{"formula": "Cu7Si", "sg": "Fm-3m", "case": "-0.5% uniaxial strain along [110]", "xc": "HSE", "lowest optical phonon frequency at Γ (imaginary shown as negative) [cm-1]": 80.45}
{"formula": "MgPbSnS3", "sg": "P3m1", "xc": "r²SCAN", "mean atomic volume [Å^3/atom]": 23.0}
{"formula": "Ti2Rh", "sg": "No. 139", "case": "-2% [001] uniaxial strain", "xc": "HSE", "lowest optical phonon frequency at Γ (imaginary shown as negative) [cm-1]": 181.0}
{"formula": "ordered Sn0.375Ge0.625", "sg": "No. 215", "xc": "GGA-PBEsol", "computed VBM–CBM gap [eV]": 0.00}
{"formula": "InAl3AsBi3", "sg": "No. 38", "case": "in the InAl3AsSb3 lattice", "xc": "HISS+SOC", "remark": "doubtful: the gap is so narrow that the bands may be crossed or inverted", "computed VBM–CBM gap [eV]": 0.10}
{"formula": "ordered In0.5Ga0.5Sn", "sg": "No. 123", "xc": "r²SCAN", "(ρλ)_ab [10⁻¹⁶ Ω m²]": 7.333, "ρλ product along [001] [10⁻¹⁶ Ω m²]": 8.619}
{"formula": "SrAl2O4", "sg": "P21", "xc": "HSE", "computed minimum vertical band gap [eV]": 6.024, "experiment": "band gap = 6.5 eV"}
{"formula": "ordered Hf0.5Ti0.5Ge2", "sg": "No. 38", "case": "(001) plane strained biaxially by -1.2%", "xc": "r²SCAN", "longest Ti–neighbour distance in the first coordination sphere [Å]": 3.014, "strain perpendicular to the (001) plane [%]": 0.932}
{"formula": "SeO2", "sg": "No. 26", "xc": "rVV10", "lowest optical phonon frequency at Γ (imaginary shown as negative) [cm-1]": 28.65}
{"formula": "AgSnF6", "sg": "P-1", "case": "+3% biaxial strain in the (001) plane, other dimensions held", "xc": "OFR2", "D(E) averaged from about 0.2 eV below to about 0.2 eV above E_F [states/eV per atom]": 0.599}
{"formula": "Cu3Ge", "sg": "No. 139", "xc": "GGA-PBEsol", "mean atomic volume [Å^3/atom]": 12.2}
{"formula": "Hf2SiP3", "sg": "P-4m2", "xc": "GGA-PBEsol", "mean atomic volume [Å^3/atom]": 16.0}
{"formula": "In2BiP", "sg": "No. 115", "xc": "PET-OMAD-S (machine-learned potential)", "transverse elastic wave velocity in the polycrystal [km s⁻¹]": 1.633, "Θ_D (elastic) [K]": 173.5}
{"formula": "MgZnMo2N4", "sg": "P-3m1", "xc": "r²SCAN", "mean atomic volume [Å^3/atom]": 9.9}
{"formula": "AlN", "sg": "No. 160", "case": "+0.8% [0001] uniaxial strain", "xc": "GGA-PBEsol", "remark": "without LO-TO splitting", "highest-frequency Γ mode without LO–TO splitting [cm-1]": 837, "experiment": "AlN (F-43m): highest zone-centre phonon = 646 cm⁻¹ (film, infrared spectroscopic ellipsometry)"}
{"formula": "TiNbSiGe", "sg": "No. 25", "xc": "GGA-PBEsol", "mean atomic volume [Å^3/atom]": 15.5}